Ca2Si in Fm-3m, (111) surface, 16.6 Å film
functional: r2SCAN
VBM depth below vacuum: 2.88 eV

ordered W0.5Mo0.5S2 in C2/m, two-dimensional structure, 2L
functional: PBE0@PBE
VBM depth below vacuum: 5.94 eV

MgZnSSe(11-20) surface in P3m1, 6.1-Å-thick slab
functional: HSE06@PBE
VBM depth below vacuum: 6.79 eV

YAl3N4(11-20) surface in P3m1, 4.9-Å-thick slab
functional: PBE
VBM depth below vacuum: 4.29 eV

YNbO4 in P21, (100) surface, 10.4 Å film
functional: PBEsol
VBM depth below vacuum: 6.90 eV

Sb2Se2Te, two-dimensional structure
functional: PBEsol
VBM depth below vacuum: 5.57 eV

alpha-silver aluminium oxide(11-20) surface, 8.6-Å-thick slab
functional: LDA
VBM depth below vacuum: 5.55 eV

3R-molybdenum(IV) selenide, two-dimensional structure, 2L
functional: HSE06@PBE
remark: doubtful
VBM depth below vacuum: 5.21 eV

Ga3PAs2(100) surface in Imm2, 8.0-Å-thick slab
functional: r2SCAN+D3(BJ)-ATM
VBM depth below vacuum: 5.35 eV

zinc telluride (ZnTe), (10-10)-oriented film, about 7 Å thick, with selenium in place of the outermost tellurium
functional: PBEsol
VBM depth below vacuum: 5.73 eV

BaCa2F6 in Immm, (010) surface, 5.8 Å film
functional: PBE
VBM depth below vacuum: 7.06 eV

SnBiSbSe4, sheet
functional: PBEsol
remark: doubtful
VBM depth below vacuum: 5.49 eV

Li2MgZrO4 in I-4m2, (100) surface, 10.5 Å film
functional: r2SCAN
VBM depth below vacuum: 5.44 eV

CaZn2P2 in P-3m1, (11-20) surface, 6.0 Å film
functional: r2SCAN
VBM depth below vacuum: 4.41 eV
measured: CaZn2P2 (P-3m1): ionisation energy 5 eV (powder, photoelectron yield spectroscopy)

Sb2O2BrI in P4mm, two-dimensional structure, 2L
functional: LDA
remark: doubtful
VBM depth below vacuum: 6.47 eV

boron monophosphide (BP) in P6_3/mmc, two-dimensional structure, 3L
functional: rev-vdW-DF2
VBM depth below vacuum: 5.32 eV

Cu2InAlSe4(11-20) surface in P-3m1, 9.9-Å-thick slab
functional: LDA
VBM depth below vacuum: 5.64 eV

ordered Ga0.5Al0.5N(11-20) surface in R3m, 9.4-Å-thick slab
functional: WC
VBM depth below vacuum: 5.76 eV

wurtzite mercury(II) sulfide(10-10) surface, 3.6-Å-thick slab
functional: PBEsol
VBM depth below vacuum: 5.37 eV
measured: HgS (phase not stated): ionisation energy 5.9 eV (photoelectric threshold)

orthorhombic tridymite (silicon(IV) oxide) in C222_1, (110) slab, 13.2-Å-thick slab
functional: PBE
VBM depth below vacuum: 6.51 eV
measured: SiO2 (amorphous): ionisation energy 9.4 eV

ordered MoS1.5Se0.5 in P2_1/m, two-dimensional structure, 2L
functional: LAK
VBM depth below vacuum: 5.88 eV

ordered Ge0.5Si0.5O2(001) surface in P2_1, 21.1-Å-thick slab
functional: PBEsol
VBM depth below vacuum: 8.07 eV

lithium calcium orthosilicate (Li2CaSiO4) in I-42m, (100) slab, 5.0-Å-thick slab
functional: PBEsol
VBM depth below vacuum: 6.62 eV

Sr2MgB2O6(100) surface in C2/m, 12.0-Å-thick slab
functional: PBEsol
VBM depth below vacuum: 4.44 eV

wurtzite lithium chloride(11-20) surface, 13.7-Å-thick slab
functional: PBE
VBM depth below vacuum: 7.58 eV

Si2CGe(11-20) surface in P6_3mc, 8.6-Å-thick slab
functional: PBEsol
VBM depth below vacuum: 4.50 eV

Sb4SeTe5 in C2/m, (010) surface, 4.2 Å film
functional: PBE
VBM depth below vacuum: 4.53 eV

M'-yttrium orthotantalate(010) surface, 10.8-Å-thick slab
functional: LDA
VBM depth below vacuum: 7.80 eV

ScSb3SeTe5, sheet
functional: r2SCAN
remark: doubtful
VBM depth below vacuum: 4.93 eV

rutile titanium(IV) oxide(110) surface in P4_2/mnm, 9.7-Å-thick slab
functional: LDA
VBM depth below vacuum: 7.74 eV
measured: ionisation energy 8 eV ((110) face)

wurtzite aluminium nitride(10-10) surface, 5.4-Å-thick slab
functional: PBE
VBM depth below vacuum: 5.66 eV
measured: AlN (P63mc): ionisation energy 9.5 eV (air-exposed epitaxial film, unchanged after sputter and anneal, synchrotron ARUPS)

Y2ScAlO6(11-20) surface in P-6m2, 7.0-Å-thick slab
functional: LDA
VBM depth below vacuum: 5.44 eV